Calculated properties

According to GGA-PBEsol, YSc2In2N5 (space group R-3m) (-1.5% biaxial strain in the (0001) plane) has a calculated E_gap of 1.2 eV.
According to MACE-MPA-0 (machine-learned potential), TiCr3O6 (space group R3) (-1% uniaxial strain along [1-100]) has a mean atomic volume of 11 Å³/atom.
At the LAK level, MgO (space group Fm-3m) (+1.5% biaxial strain in the (111) plane) shows a total energy per atom referenced to zero strain of 4.693 meV atom⁻¹ and an average in-plane stress (σxx + σyy)/2 (tensile > 0) of 6.086 GPa.
According to PET-MAD-S 1.6 (machine-learned potential), Hg5Se2Te3 (space group R3m) has a minimum optical phonon frequency ω_min at the Γ point (imaginary modes negative) of 10.65 1/cm.
According to GGA-PBEsol, InGa5P3As3 (space group P3m1) (at 4.5 GPa) has a calculated E_gap of 0.8 eV.
According to AM05, defect chalcopyrite CdGa2S4 (space group I-4) has a Hill shear modulus of 22.22 GPa, a VRH Young's modulus of 55.82 GPa, a C11 of 56.95 GPa, a C12 of 25.27 GPa and a C13 of 31.25 GPa.
According to GGA-PBEsol, Au2In (space group P63/mmc) has a ΔEf of -0.1 eV per atom.
According to GGA-PBE, V7Fe6 (space group R-3m) has a magnetization M of 0.4 μ_B/atom.
According to GGA-PBE, SrLuCuS3 (space group Cmcm) has a mean atomic volume of 21 Å³/atom. When SrLuCuS3 (Cmcm) is measured, the volume is 21.15 Å³/atom (298 K, diffraction).
At the rev-vdW-DF2 level, ordered Sn0.2Ge0.8S0.2Te0.8 (space group R3m) (+2.4% biaxial strain in the (0001) plane) shows a relative change in the (0001) interplanar spacing of -2.456 %.
At the GGA-PBEsol level, tetragonal TaRu (started as P4/mmm) shows a ΔEf of -0.3 eV per atom.
According to r2SCAN meta-GGA, rocksalt NaBr (space group Fm-3m) has an electron effective mass of 0.33 m0.